PBE+D3(BJ) gives hexagonal Li2Be2AsSb (P-6m2, no. 187) a formation energy of -0.25 eV atom⁻¹.

rSCAN predicts that a sheet of WMoSe4 (+1% biaxial strain in its plane) has a me* of 0.40 m0.

In the lab, CaSe (Fm-3m) shows a band gap of 3.85 eV (NaCl type, single crystal, 2 K, indirect, X conduction band to Gamma valence band). GW (G0W0 from PBE) gives rock-salt calcium selenide (Fm-3m, no. 225) a computed bandgap energy of 3.76 eV.

DFT (PBEsol) predicts that LaScS3 (Pnma) (-2.25% biaxial strain in the (010) plane) has a longest La–neighbour distance in the first coordination sphere of 3.323 Å and an out-of-plane strain ε⊥ for the (010) orientation of 1.909 %.

MACE-MPA-0 (machine-learned potential) gives monoclinic Sr2HfRuO6 (C2/m, no. 12) (+2% (001) biaxial strain) a ΔE vs. the undeformed cell of 7.514 meV per atom and an average in-plane stress (tensile positive) of 4.523 GPa.

rev-vdW-DF2 gives SnGeSb2Te5 (R3m) (-1.2% biaxial strain in the (0001) plane) a cell volume per atom of 31.6 A^3/atom.

DFT (PBE) predicts that rhombohedral InAlSb2 (R3m, no. 160) (+4.5% shear, axes [1-100] and [0001]) has a computed minimum direct band gap of 0.161 eV.

When unstrained NiFe (alloy, Fm-3m) is measured, the ordered moment is 2.6 μB (for Fe, neutron diffuse scattering). DFT (PBE) predicts that L10 NiFe (P4/mmm) (+1.5% uniaxial strain along [001], other dimensions held) has a density of states N(E) averaged over approximately EF ± 0.2 eV of 0.640 states/eV per atom, a mean Fermi velocity ⟨vF⟩ of 4.601 10⁵ m/s, a spin polarisation near the Fermi level of -48.54 %, a largest atomic spin magnetic moment of 2.712 μB, a ΔE vs. the undeformed cell of 1.948 meV per atom and a stress along the uniaxial loading direction (positive for tension) of 4.290 GPa.

rSCAN gives hexagonal MgZn2O3 (P63mc, no. 186) (remark: doubtful: it includes the strain energy of another functional's geometry) an energy measured from that of the P3m1 ordering with an unlike-pair fraction of 17% of -1.690 meV per atom.

mBJ predicts that tetragonal LuNbO4 (lutetium niobate) (P-4m2, no. 115) (pressurized to 8 GPa) (remark: doubtful) has a hole conductivity effective mass (directional harmonic mean) of 2.070 m0.

GFN1-xTB (tight binding) gives a free-standing 2D crystal of Mo2SSe3 (biaxial strain ε∥ = +1.5%) a me* of 0.57 m0.

DFT (PBEsol) predicts that rhombohedral RhAl3 (R-3m, no. 166) has a formation energy of -0.41 eV atom⁻¹.

revTPSS gives orthorhombic VPt2NiSi2 (Pmc21, no. 26) a magnetization M of 0.31 μB per atom.

DFT (PBE) gives rhombohedral Co3PtNi3 (R3m, no. 160) a magnetization M of 1.02 μB per atom.

DFT (PBE) predicts that cubic TiNbRuAl (F-43m, no. 216) (pressurized to 5 GPa) has a lattice parameter a of 6.276 Å, a density of 7.223 g/cm^3, an average nearest-neighbour interatomic distance of 2.718 Å, a min. Ti–1NN distance of 2.718 Å, a longest Ti–neighbour distance in the first coordination sphere of 2.718 Å and a volume change of -2.766 %.

In the lab, PtAl2 (Fm-3m) shows a volume of 17.20 Å³/atom (diffraction). WC predicts that CaF2-type platinum dialuminide has a cell volume per atom of 17.5 A^3/atom.

PBE0@PBE predicts that monoclinic Tl2Y2S3O (Pm, no. 6) (in the unit cell of K2Y2S3O) has a computed minimum direct band gap of 3.329 eV.

DFT (PBE) gives Y3Sc2InN6 (P3m1) a lattice parameter a of 3.372 Å, a unit-cell edge length c of 16.29 Å, a density of 5.751 g/cm^3 and an average nearest-neighbour interatomic distance of 2.362 Å.

MACE-MPA-0 (machine-learned potential) predicts that trigonal CoFe (P3m1, no. 156) has a formation energy of 0.07 eV atom⁻¹.

DFT (PBEsol) predicts that monoclinic Al6AsSb5 (Pm, no. 6) has a formation energy of -0.15 eV atom⁻¹.

DFT (PBEsol) predicts that CaMg2Al2 (Cm) has a formation energy of -0.06 eV atom⁻¹.

DFT-LDA predicts that trigonal TiPtSe2Te2 (P3m1, no. 156) (remark: doubtful: the average over energy may be far from the value at the Fermi level itself, and can even change the other way) has a density of states N(E) averaged over approximately EF ± 0.4 eV of 0.416 states/eV per atom.

r2SCAN0 predicts that monoclinic ZrGe2Si3N8 (Pm, no. 6) has a computed bandgap energy of 4.90 eV.

Measurements on unstrained Rb2SnCl6 (Fm-3m) find a volume of 28.94 Å³/atom (diffraction). DFT (PBEsol) gives vacancy-ordered double perovskite Rb2SnCl6 (Fm-3m) (-3% uniaxial strain along [110]) a cell volume per atom of 28.2 A^3/atom.

DFT (PBEsol) predicts that trigonal InAl2Sb3 (P3m1, no. 156) (pressurized to 1.5 GPa) has a lowest optical phonon frequency at Γ (imaginary shown as negative) of 32.16 cm-1.

DFT (PBE) predicts that a sheet of SnO has a computed bandgap energy of 2.96 eV.

DFT-LDA gives trigonal In5AlAs6 (P3m1, no. 156) (-1.5% (0001) biaxial strain) a cell volume per atom of 26.1 A^3/atom.

DFT (PBEsol) predicts that hexagonal Pb6S5Se (P-6m2, no. 187) has a density of 6.433 g/cm^3, an average nearest-neighbour interatomic distance of 2.888 Å, a lattice parameter a of 5.002 Å, a unit-cell edge length c of 17.66 Å and an average Pb-site bond length (4 nearest neighbors) of 2.897 Å.

Experiment gives unstrained HfO2 (phase not stated) a band gap of 6.0 eV. PBE0@PBE predicts that tetragonal HfO2 (hafnium oxide) (P42/nmc, no. 137) (+3% (001) biaxial strain) has a computed bandgap energy of 6.70 eV.

DFT (PBEsol) predicts that Ti2GaAl (Cmmm) (+0.75% uniaxial strain along [010]) has a density of states N(E) averaged over approximately EF ± 0.2 eV of 0.846 states/eV per atom, a mean Fermi velocity ⟨vF⟩ of 3.211 10⁵ m/s, a ΔE vs. the undeformed cell of 0.323 meV per atom and a stress along the uniaxial loading direction (positive for tension) of 0.925 GPa.

DFT (r2SCAN) gives tetragonal Ta2Nb2CN3 (I4/mmm, no. 139) a lattice parameter a of 4.421 Å, a unit-cell edge length c of 8.869 Å, a density of 11.53 g/cm^3, an average nearest-neighbour interatomic distance of 2.191 Å, a min. Ta–1NN distance of 2.211 Å and a longest Ta–neighbour distance in the first coordination sphere of 2.217 Å.

Experiment gives CeRu2Si2 (I4/mmm) a volume of 17.15 Å³/atom (diffraction). PET-OMat-S (machine-learned potential) predicts that tetragonal CeRu2Si2 (I4/mmm, no. 139) has a cell volume per atom of 17.1 A^3/atom.